monoclinic S3 Se4 Te1 W4 (No. 8), +0.8% uniaxial strain along [010] | r2SCAN+D3(BJ) | volume per atom 20.4 Å³ per atom
cubic Ba1 O4 Te1 (No. 216) | PBE0@PBE | computed lowest direct band-gap energy E_dir 4.552 eV
3R-MoS2 (R3m), -0.75% biaxial strain in the (0001) plane | GFN1-xTB (tight binding) (remark: doubtful: it relaxed to a cell whose proportions differ from the given one's by over 8%; without LO-TO splitting) | highest Γ-point phonon frequency 408 cm-1 [experiment: unstrained MoS2 (P63/mmc): highest zone-centre phonon 470 cm⁻¹ (300 K, infrared reflectivity)]
hexagonal VMoN₂ (vanadium molybdenum nitride) (No. 194), -1.6% biaxial strain in the (0001) plane | DFT-PBEsol | computed energy gap 0.00 eV
monoclinic ZrPt₂NiSi₄ (zirconium platinum nickel silicide) (No. 6) | PET-OMat-S (machine-learned potential) | Voigt–Reuss–Hill shear modulus 32.32 GPa | Hill Young's modulus EH 90.12 GPa | polycrystalline Poisson's ratio ν (Hill average) 0.394 | isotropic aggregate VP 4.620 km s⁻¹ | polycrystalline transverse sound velocity 1.929 km s⁻¹ | Debye temperature from elastic wave velocities 260.1 K
gamma-MoC (P-6m2) | DFT (r2SCAN) | volume per atom 10.3 Å³ per atom
cubic perovskite RbZnF₃ (No. 221), +2.25% shear strain between [110] and [001] | revPBE | computed lowest direct band-gap energy E_dir 5.391 eV
wurtzite ZnSe (P63mc) | DFT-PBE | volume per atom 24.3 Å³ per atom [experiment: volume 22.39 Å³/atom (diffraction)]
orthorhombic Mn-Fe-Pt-Pd compound MnFePtPd (No. 47), at 10 GPa | DFT-PBEsol | largest Fe–ligand distance in the first coordination shell 2.668 angstrom | volume change -4.522 %
trigonal Hg1 S2 Se2 Zn3 (No. 156) | Stillinger-Weber (force field) | volume per atom 22.6 Å³ per atom
cubic Ca₂AlVO₆ (calcium aluminum vanadium oxide) (No. 225), at 6 GPa | DFT-PBEsol (remark: doubtful) | me* 1.10 m_e
BaMn2As2 (I4/mmm), +0.5% biaxial strain in the (001) plane | CHGNet 0.3.0 (machine-learned potential) | volume per atom 21.6 Å³ per atom
tetragonal Pr-Cu-Al compound PrCuAl₃ (No. 107) | CHGNet 0.3.0 (machine-learned potential) | volume per atom 19.4 Å³ per atom
monoclinic O4 Si1 Sn1 (No. 3), -0.8% biaxial strain in the (100) plane | rigid-ion Morse (force field) | volume per atom 14.6 Å³ per atom
cubic K₂AgMnF₆ (potassium silver manganese fluoride) (No. 225) | DFT-PBE | formation energy from the elements -2.35 eV per atom
wurtzite GaAs (No. 186), -2.4% uniaxial strain along [1-100] | DFT-PBEsol | strain energy 4.705 meV per atom | uniaxial stress σ (positive in tension) -2.689 GPa
zircon-type LuVO4 (I41/amd), +1.5% uniaxial strain along [001] | PET-OMat-S (machine-learned potential) (remark: without LO-TO splitting) | highest Γ-point phonon frequency 874 cm-1 [experiment: unstrained LuVO4 (I41/amd): highest zone-centre phonon 899 cm⁻¹ (Raman)]
orthorhombic N3 P1 Zr1 (No. 38) | PET-MAD-S 1.6 (machine-learned potential) | formation energy from the elements -1.02 eV per atom
trigonal As2 Ga1 In2 Sb1 (No. 156) | PET-OMAD-S (machine-learned potential) | volume per atom 28.4 Å³ per atom
rhombohedral Hg1 Se1 Te1 Zn1 (No. 160) | DFT-PBEsol | Voigt–Reuss–Hill shear modulus 17.05 GPa | Hill Young's modulus EH 45.77 GPa | elastic stiffness coefficient c11 70.64 GPa | elastic stiffness coefficient c12 34.50 GPa | elastic stiffness coefficient c13 34.66 GPa | elastic stiffness coefficient c33 88.86 GPa
rhombohedral Ge1 Se2 Zn1 (No. 166) | DFT (LDA) | D(E) averaged from about 0.2 eV below to about 0.2 eV above EF 0.186 states/eV per atom | average electron speed at the Fermi level 6.234 10⁵ m/s | Voigt–Reuss–Hill shear modulus 35.40 GPa | Hill Young's modulus EH 92.15 GPa | elastic stiffness coefficient c11 124.7 GPa | elastic stiffness coefficient c12 53.44 GPa
cubic BaSnO₃ (No. 221), -1.5% biaxial strain in the (111) plane | WC | computed energy gap 0.95 eV [experiment: unstrained BaSnO3 (perovskite, Pm-3m): band gap 3.1 eV]
rhombohedral BeCu₄O₆ (beryllium copper oxide) (No. 166) | rSCAN (remark: doubtful) | D(E) averaged from about 0.4 eV below to about 0.4 eV above EF 0.534 states/eV per atom | maximum local spin moment 0.000 μB
tetragonal YGaN₂ (yttrium gallium nitride) (No. 123) | DFT-PBEsol | elastic stiffness coefficient c44 102.5 GPa | polycrystalline Poisson's ratio ν (Hill average) 0.240 | isotropic aggregate VP 7.052 km s⁻¹ | polycrystalline transverse sound velocity 4.125 km s⁻¹ | Debye temperature from elastic wave velocities 587.8 K